First-principles data

HSE06@PBE run on Ga2AlSb3 (space group P3m1) finished: theoretical band gap = 0.85 eV
PBE+D3(BJ) run on lithium aluminium oxide (LiAlO2) (space group P4_12_12), (001) surface, slab thickness = 4.7 Å finished: theoretical band gap = 3.50 eV
PBEsol run on SiGe(001) surface (space group C2/c), 9.6 Å thick hydrogen-passivated film finished: theoretical band gap = 0.32 eV [lab value: Si0.5Ge0.5 (alloy, amorphous): optical gap = 1.45 eV (film, hydrogenated a-Si,Ge:H, about 50 at.% Ge, glow discharge, Tauc plot)]
r²SCAN run on thortveitite-type magnesium diarsenate(110) surface, slab thickness = 5.2 Å finished: theoretical band gap = 3.76 eV
revTPSS run on TiCr2Mo3N6 (space group P-31m) finished: theoretical band gap = 0.00 eV
HSE06 run on LiScS2(11-20) surface (space group R-3m), slab thickness = 7.4 Å finished: theoretical band gap = 3.09 eV
PBE run on barium monosilicide (BaSi) (space group Cmcm), (001) surface, slab thickness = 6.2 Å finished: theoretical band gap = 0.00 eV
PBE run on zinc-blende TiC (space group F-43m), (110) surface, 8.3 Å film (remark: doubtful: the gap is so narrow that the bands may be crossed or inverted) finished: theoretical band gap = 0.07 eV
PBE0@PBE run on In4N3Cl3 (space group Cm) finished: theoretical band gap = 0.88 eV
PW91 run on zinc-blende cadmium monosulfide finished: theoretical band gap = 1.13 eV [lab value: band gap = 2.42 eV (sphalerite, 298 K)]
PW91 run on KTaO3 (space group Amm2) finished: theoretical band gap = 2.11 eV [lab value: KTaO3 (perovskite, Pm-3m): band gap = 3.6 eV]
HSE06@PBE run on PbZnSSe(10-10) surface (space group P6_3mc), slab thickness = 10.2 Å finished: theoretical band gap = 1.88 eV
PBE+D3(BJ) run on lithium aluminum disulfide (LiAlS2) (space group R3m), (11-20) surface, slab thickness = 5.7 Å finished: theoretical band gap = 2.00 eV
HSE06@PBE run on scheelite-type hafnium germanate finished: theoretical band gap = 5.81 eV
HSE06@PBE run on InGaN2 (space group Pmn21), (100) surface, 8.5 Å film finished: theoretical band gap = 1.69 eV [lab value: In0.5Ga0.5N (alloy, wurtzite, P63mc): band gap = 1.75 eV (film, 295 K, optical absorption)]
PBE run on TiMoNH (space group R3m) finished: theoretical band gap = 0.00 eV
HSE06@PBE run on PbSi5C6(10-10) surface (space group P31m), slab thickness = 9.6 Å finished: theoretical band gap = 2.35 eV
PBEsol run on Ga3AlO6 (space group R3) finished: theoretical band gap = 3.32 eV [lab value: Al0.5Ga1.5O3 (alloy, monoclinic beta, C2/m): band gap = 5.15 eV (film, XPS energy loss onset)]
HSEsol run on Ba3SrSn4O12 (space group Pmm2) finished: theoretical band gap = 2.63 eV
PBEsol run on Nb3AsP2 (space group Cm) finished: theoretical band gap = 0.00 eV
HSE06@PBE run on PdPtSe2S2, 2D form finished: theoretical band gap = 2.07 eV
PBE run on Pt4GeSi(100) surface (space group C2/m), slab thickness = 6.6 Å finished: theoretical band gap = 0.00 eV
PBE run on In6Al, (100) film, about 12 Å thick finished: theoretical band gap = 0.00 eV
HSE06@PBE run on ditantalum pentoxide (Ta2O5) (space group Cmmm), (010) surface, slab thickness = 13.0 Å finished: theoretical band gap = 2.85 eV [lab value: bulk Ta2O5 (Amm2): band gap = 4.0 eV (powder, diffuse reflectance)]
HSE06@PBE run on Ag2BrI(11-20) surface (space group R3m), slab thickness = 8.9 Å finished: theoretical band gap = 2.83 eV
PBE run on zinc-blende aluminum monophosphide(110) surface (space group F-43m), slab thickness = 9.7 Å finished: theoretical band gap = 1.05 eV [lab value: bulk AlP (F-43m): band gap = 2.45 eV (300 K)]
PBEsol run on Sn2Si2S2Te3Se3, 2D form finished: theoretical band gap = 0.00 eV
PBEsol run on Mg2PBr (space group P-6m2) finished: theoretical band gap = 0.78 eV
HSE06 run on BaCaTi2O6 (space group I-42m) finished: theoretical band gap = 3.48 eV
PBEsol run on Ta2NbN3(10-10) surface (space group P-62c), slab thickness = 9.0 Å finished: theoretical band gap = 0.00 eV
PBEsol run on Fe5Ni2(100) surface (space group C2/m), slab thickness = 12.2 Å finished: theoretical band gap = 0.00 eV
HSE06@PBE run on GaBP2 (space group P-4m2) finished: theoretical band gap = 1.08 eV